formula & space group & case & method & remark & maximum zone-center phonon frequency (no LO-TO splitting) [cm^-1] & experimental value \\
\hline
GaSb & - & - & RPBE & without LO-TO splitting & 206 & highest zone-centre phonon = 226 cm⁻¹ (by Raman scattering, on a bulk sample) \\
CsCl-type RuAl & - & +2.4% uniaxial strain along [110], other dimensions held & DFT-PBEsol & without LO-TO splitting & 324 & - \\
orthorhombic FeCoPd$_{2}$ & Cmmm & - & PET-OMat-S (machine-learned potential) & without LO-TO splitting & 253 & - \\
tetragonal IrCo$_{2}$Ni & P4/mmm & at 16 GPa & DFT-r2SCAN & doubtful; without LO-TO splitting & 281 & - \\
rhombohedral Mn$_{2}$TeSe & R-3m & - & DFT-PBEsol & without LO-TO splitting & 162 & - \\
BaSrTi2O6 & Cm & +1.5% biaxial strain in the (001) plane & DFT-r2SCAN & without LO-TO splitting & 732 & - \\
orthorhombic HfPN$_{3}$ & Amm2 & - & DFT-PBEsol & without LO-TO splitting & 1101 & - \\
monoclinic Hf$_{3}$RuN$_{2}$ & Cc & - & PET-OMat-S (machine-learned potential) & without LO-TO splitting & 576 & - \\